Formula  Symmetry  System  Theory  Remark  Result  experimental value
ordered Ga0.4Al0.6As  Cm, #8  (11-20) surface, 6.0 Å thick  r²SCAN  -  mean nearest-neighbour distance 2.437 Å; slab thickness d between the centres of the outermost atoms 4.474 Å; minimum nearest-neighbour distance 2.417 Å  -
Pb2SSe  R-3m  -  GGA-PBE  -  V/N 28.4 A^3/atom  -
HgCdAsI  R3m, #160  (11-20) surface, 9.2 Å thick  GGA-PBE  -  mean nearest-neighbour distance 2.620 Å; slab thickness d between the centres of the outermost atoms 7.719 Å; minimum nearest-neighbour distance 2.511 Å  -
HgY  Pm-3m, #221  -  GGA-PBEsol  -  V/N 24.6 A^3/atom  volume 24.96 Å³/atom (diffraction)
SnSeS  Imma  (110) surface, 5.4 Å film  GGA-PBE  -  calculated smallest valence-to-conduction band gap at the same k-point 1.007 eV  -
In2TeSe  P63mc  sheet, 1 layer  MACE-MPA-0+D3(BJ) (machine-learned potential)  -  cleavage energy 0.31 J m⁻²  -
AuZr4P  P4/mcc, #124  (101) surface, 4.1 Å thick  GGA-PBEsol  -  work function φ 3.71 eV  -
Ga2Al2CaO7  P-1, #2  -  GGA-PBE  -  mass per unit volume 3.571 g/cm^3; mean nearest-neighbour distance 1.829 Å; a-axis length 5.586 Å; cell length b 7.949 Å; lattice parameter c 8.001 Å; mean interatomic distance between gallium and its 4 nearest neighbouring atoms 1.869 Å  -
Ga2InAlSb4  Cm, #8  -  MACE-MPA-0 (machine-learned potential)  -  bulk modulus K 47 GPa  -
MgZnSe2  P3m1  (11-20) surface, 10.4 Å film  revPBE+D3  -  CBM depth below vacuum 3.61 eV  -
SnCN2H5Br3  Amm2  -  PET-MAD-S 1.6 (machine-learned potential)  doubtful: it relaxed to a cell whose proportions differ from the given one's by over 8%  V/N 18.2 A^3/atom  -
germanium disulfide (GeS2)  -  neutral Ge antisite on the S site in a sheet, in the sulfur-rich limit, using a cell of 36 atoms  PBE+D3(BJ)  doubtful: it includes the strain energy of another functional's geometry  formation energy 1.75 eV  -